Simulation summary

Within HSE06@PBE, Al2AsSb (R3m) is found to have a calculated energy band gap of 0.98 eV.
Within PBEsol, Ba2O9SrTi3 (P4mm) (biaxial ε∥ = +3%, (100) plane) is found to have an elastic strain energy of 14.90 meV/atom and a mean in-plane normal stress in the tension-positive convention of 5.957 GPa.
Al3As2Sb (Cm) was studied in r²SCAN, where its calculated lowest direct bandgap equals 1.212 eV.
4H-Ge (P63/mmc) (+1.5% biaxial strain in the (0001) plane) was studied in PBEsol, where its a-axis length equals 4.062 angstrom, its c equals 13.05 angstrom, its ρ equals 5.175 g/cm³, its mean nearest-neighbour distance equals 2.465 angstrom, its minimum first-shell coordination distance d_min of Ge equals 2.453 angstrom and its longest Ge–X distance (X = first-shell neighbor) equals 2.479 angstrom. When unstrained Ge (4-layer polytype, P63/mmc) is measured, a = 3.99, c = 13.107 Å (powder X-ray diffraction refinement). When unstrained Ge (cubic, Fd-3m) is measured, the density is 5.33 g/cm³ (298 K).